{"compound": "Rh₆CuGa₅ intermetallic", "space_group": "Cmmm", "method": "DFT-r2SCAN", "density [g/cm³]": 10.68, "energy above competing phases [meV/atom]": -14, "cohesive energy [eV/atom]": 4.90, "states at Fermi level [per eV per atom]": 0.24}
{"compound": "lithium magnesium orthophosphate", "space_group": "Cmcm", "method": "DFT-r2SCAN", "bulk modulus [GPa]": 118}
{"compound": "Fe₄Pt intermetallic", "space_group": "I4/m", "method": "DFT-r2SCAN", "density [g/cm³]": 11.01, "energy above competing phases [meV/atom]": 5, "cohesive energy [eV/atom]": 5.04, "states at Fermi level [per eV per atom]": 0.53}
{"compound": "YNiSi", "space_group": "Pnma", "system": "compare: structure", "method": "DFT-PBEsol", "volume in PBEsol [Å³ per atom]": 16.52, "formation energy in PBEsol [eV per atom]": -0.877}
{"compound": "Ca5Si2N6", "space_group": "C2/c", "method": "DFT-r2SCAN", "volume [Å³/atom]": 14.2, "experiment": "Ca5Si2N6 (C2/m): volume 14.34 Å³/atom (293 K, diffraction)"}
{"compound": "Ba₂MgO₆Se", "space_group": "Fm3̄m", "method": "DFT-r2SCAN", "volume [Å³/atom]": 12.6}
{"compound": "rubidium potassium aluminum oxide Rb₂KAlO₃", "space_group": "Cmme", "system": "(1 1 1) facet", "method": "DFT-r2SCAN", "surface energy [J/m2]": 0.47}
{"compound": "MnF2", "space_group": "Fm-3m", "method": "r2SCAN+U", "computed band gap [eV]": 4.11, "experiment": "MnF2 (phase not stated): band gap 9.9 eV (polymorph uncertain)"}
{"compound": "sodium zinc indium telluride NaZn₂InTe₄", "space_group": "I4̄2m", "method": "r2SCAN+rVV10", "computed band gap [eV]": 1.48}
{"compound": "calcium bismuth fluoride Ca₂BiF", "space_group": "P2₁/c", "method": "DFT-HSE06", "computed least direct gap [eV]": 1.57, "computed band gap with spin-orbit coupling [eV]": 1.14}
{"compound": "silicon monoselenide", "space_group": "Cmc2₁", "method": "DD-RSH-CAM with spin-orbit coupling", "computed excess of the least direct gap over the band gap by DD-RSH-CAM [eV]": 0.14}
{"compound": "HgPSb", "space_group": "I2₁2₁2₁", "method": "the RPA on formation and cohesion (on r2SCAN's orbitals)", "cohesive energy by the RPA [eV per atom]": 2.05, "formation energy by the RPA [eV per atom]": 0.112}
{"compound": "Sr6ZrO8", "space_group": "Fm-3m", "method": "r2SCAN+rVV10", "bulk modulus [GPa]": 96}
{"compound": "Ag₃S₄Sb", "space_group": "I4̄2m", "method": "DFT-r2SCAN", "density [g/cm³]": 4.91, "energy above competing phases [meV/atom]": 14, "cohesive energy [eV/atom]": 3.05}
{"compound": "Ni2GeP", "space_group": "Pbcm", "method": "DFT-r2SCAN", "density [g/cm³]": 7.08, "energy above competing phases [meV/atom]": 30, "cohesive energy [eV/atom]": 4.51, "states at Fermi level [per eV per atom]": 0.48}
{"compound": "magnesium nickel silicide MgNi₂Si₂", "space_group": "I4/mmm", "method": "DFT-r2SCAN", "computed band gap [eV]": 0.00}
{"compound": "hafnium gallium nitride Hf₃GaN", "space_group": "Pm3̄m", "method": "DFT-r2SCAN", "bulk modulus [GPa]": 163}
{"compound": "Pt₄S₃Se", "space_group": "P4̄m2", "system": "(1 0 2) facet", "method": "DFT-r2SCAN", "surface energy [J/m2]": 0.88}
{"compound": "AsGePZn", "space_group": "I2₁2₁2₁", "method": "r2SCAN+rVV10", "shear modulus [GPa]": 49, "Young's modulus [GPa]": 123}
{"compound": "NaTcO4", "space_group": "P21/c", "method": "r2SCAN+rVV10", "formation energy [eV/atom]": -1.78}
{"compound": "Sb2Te2S", "space_group": "R-3m", "method": "r2SCAN+rVV10", "density [g/cm³]": 5.85, "energy above competing phases [meV/atom]": 5, "cohesive energy [eV/atom]": 2.90}
{"compound": "Sr2GeN2", "space_group": "Cmce", "method": "DFT-HSE06", "computed band gap [eV]": 0.00}
{"compound": "CrFeO₆Te", "space_group": "Cmmm", "method": "DFT-r2SCAN", "formation energy [eV/atom]": -1.68}
{"compound": "Sc3VO6", "space_group": "R-3", "method": "r2SCAN+U+rVV10", "density [g/cm³]": 4.10, "energy above competing phases [meV/atom]": 4}
{"compound": "AlZr4N3", "space_group": "P63/mmc", "method": "DFT-r2SCAN", "formation energy [eV/atom]": -1.58}
{"compound": "cubic lead(II) zirconate", "system": "(1 0 0) facet", "method": "DFT-r2SCAN", "ionization energy [eV]": 5.48}
{"compound": "magnesium gallium tin nitride MgGa₂SnN₄", "space_group": "I4̄2m", "method": "AFQMC on cohesion (with the RPA's size correction)", "cohesive energy by AFQMC [eV per atom]": 4.34, "share of the cohesive energy that comes from correlation [%]": 48.6}
{"compound": "sodium monouranate", "space_group": "Pccn", "method": "DFT-r2SCAN", "shear modulus [GPa]": 33, "Young's modulus [GPa]": 84}
{"compound": "BN₃Zr₄", "space_group": "Pm3̄m", "method": "DFT-r2SCAN", "shear modulus [GPa]": 159, "Young's modulus [GPa]": 390}
{"compound": "Mn3Co4Ga", "space_group": "R-3m", "method": "DFT-r2SCAN", "density [g/cm³]": 8.31, "energy above competing phases [meV/atom]": 28, "cohesive energy [eV/atom]": 4.11, "states at Fermi level [per eV per atom]": 0.39}
{"compound": "Ni3Ti-type Pt₃Zr", "method": "the RPA on formation and cohesion (on r2SCAN's orbitals)", "remark": "from hcp Zr", "formation energy by the RPA [eV per atom]": -1.11, "experiment": "formation enthalpy -552 kJ/mol (298 K)"}
{"compound": "barium iron oxide Ba₃Fe₂O₆", "space_group": "I4/mmm", "method": "derived from the RPA on the spins' coupling (on r2SCAN+U's orbitals)", "lead of the best antiparallel order over parallel spins by the RPA [meV per magnetic atom]": 154}